(010)-oriented orthorhombic InBr surface in Cmcm, 6.0 Å film by hybrid DFT (HSE06) -> E_vac − E_CBM 2.26 eV
(10-10)-oriented trigonal Pb3SeTe2 surface in P-3m1, 7.8 Å film by MACE-MPA-0 (machine-learned potential) -> surface energy 0.28 J m⁻²
(100)-oriented tetragonal TaTe4 surface in P4/mcc, 13.2 Å film by DFT (PBE) -> work function 4.82 eV
Al3PAsSb in Imm2 by PBE+D3(BJ) -> calculated electronic band gap 1.14 eV
hexagonal WN in P63mc, B_N center, 1 in 18 by DFT (r2SCAN) -> density of states N(E) averaged over approximately EF ± 0.4 eV 0.529 states/eV per atom
(001)-oriented B1 ScN surface, 4.5 Å film by DFT (PBE) -> calculated electronic band gap 0.44 eV [measured: bulk ScN (Fm-3m): band gap = 0.9 eV]
(100)-oriented monoclinic ZnSnO3 surface in C2/m, 10.4 Å film by MS2 -> calculated electronic band gap 1.75 eV [measured: bulk ZnSnO3 (R-3): optical gap = 3.7 eV (at an unstated temperature, by optical absorption)]
rhombohedral PbSiGe2 in R3m by DFT (PBE) -> bulk modulus B0 47 GPa
hexagonal NbSSe in P-6m2 by PBE+D3(BJ) (remark: doubtful) -> density of states N(E) averaged over approximately EF ± 0.4 eV 0.695 states/eV per atom
monoclinic HfScW2VMo in Cm by DFT (PBEsol) -> density of states N(E) averaged over approximately EF ± 0.4 eV 1.139 states/eV per atom, mixing energy relative to HfScW2Mo2 and HfScW2V2 in the Imm2 structure -17.50 meV per atom
Mn2CoNiP2 in P21/m, (010) surface, 5.1 Å film by revPBE -> net magnetization 1.05 μ_B/atom
hexagonal ordered Pd3Zn0.5Hg0.5 in P-6m2, V_Pd× center (site 1 of 2), 24-atom cell by DFT (r2SCAN) (remark: doubtful) -> density of states N(E) averaged over approximately EF ± 0.4 eV 0.669 states/eV per atom
(100)-oriented tetragonal AlVO4 surface in I-4m2, 5.5 Å film by DFT (PBE) -> E_vac − E_VBM 7.34 eV
orthorhombic SnSi2 in Imm2 by BLYP -> formation energy from the elements 0.13 eV per atom
(11-20)-oriented rhombohedral CuInSe2 surface in R3m, 8.2 Å film by DFT (r2SCAN) -> E_vac − E_CBM 4.38 eV [measured: CuInSe2 (I-42d): electron affinity = 4.6 eV]
(10-10)-oriented hexagonal Hf2S surface in P63/mmc, 11.6 Å film by DFT (PBE) -> work function 3.43 eV
monoclinic Lu2TaNbO8 in P2 by hybrid DFT (HSE06) -> calculated electronic band gap 5.10 eV
LaTaO4 in Cmc21, (010) surface, 7.5 Å film by vdW-DF-C09 -> E_vac − E_CBM 3.12 eV
monoclinic SnGeSi in C2 by MS2 -> calculated electronic band gap 0.00 eV
tetragonal Ni3Al5 in P4/mmm, Au_Ni center (site 2 of 3), 8.33% Au by DFT (PBEsol) -> unit cell dimension a 3.825 Å, cell length c 7.117 Å, ⟨dNN⟩ (dopant site, 12-fold coordination) 2.785 Å, ΔV_atom/V_atom 2.277 %
IrCuAl2 in P4/mmm by DFT (LDA) (remark: doubtful: it includes the strain energy of another functional's geometry) -> formation energy from the elements -0.57 eV per atom
monoclinic Ga7AlP6Sb2 in Pm, Ga_Sb× center (next to 2 Al and 2 Ga), 32-atom cell by DFT (PBEsol) -> mean outward displacement of first-shell atoms from the defect site -0.155 Å, largest displacement of a host atom 0.213 Å
LuSi2NbO8 in I-4m2, Ga substituting for Si (site 1 of 2), 1 in 6 by DFT (PBEsol) -> unit cell dimension a 6.604 Å, cell length c 6.015 Å, ⟨dNN⟩ (dopant site, 4-fold coordination) 1.794 Å, ΔV_atom/V_atom 1.864 %
Au, (111) film, about 13 Å thick by DFT (LDA) -> density of states N(E) averaged over approximately EF ± 0.2 eV 0.270 states/eV per atom
tetragonal HgCdSTe in P-4m2, V_Hg× center, 32-atom cell, from the pure elements by BLYP+D3 (remark: doubtful: it includes the strain energy of another functional's geometry) -> E_f 1.66 eV
(100)-oriented tetragonal ordered Ga0.2Al0.8As surface in I-4, 18.0 Å film by DFT (PBE) (remark: doubtful: it includes the strain energy of another functional's geometry) -> surface energy 1.18 J m⁻²
trigonal ordered In0.25Ga0.75N in P3m1, Fe_Ga center (site 3 of 3), 1 in 12 by DFT (PBEsol) (remark: doubtful) -> substitution energy E_sub 2.19 eV
InGaS2 in P63mc by r²SCAN+D3(BJ) -> formation energy from the elements -0.76 eV per atom
Hg in P63/mmc, (11-20) surface, 21.1 Å film by DFT (PBE) (remark: doubtful: it includes the strain energy of another functional's geometry) -> surface energy -0.02 J m⁻²
zincblende HfC by DFT (PBEsol) -> unit cell dimension a 4.994 Å
orthorhombic ordered MoS1.5Se0.5 in Pmm2, Se_i× center, 24-atom cell, from the pure elements by DFT (LDA) (remark: doubtful: it includes the strain energy of another functional's geometry) -> E_f 2.33 eV
(110)-oriented zincblende BP surface in F-43m, 6.4 Å film by SCAN (remark: doubtful: it includes the strain energy of another functional's geometry) -> surface energy 2.12 J m⁻²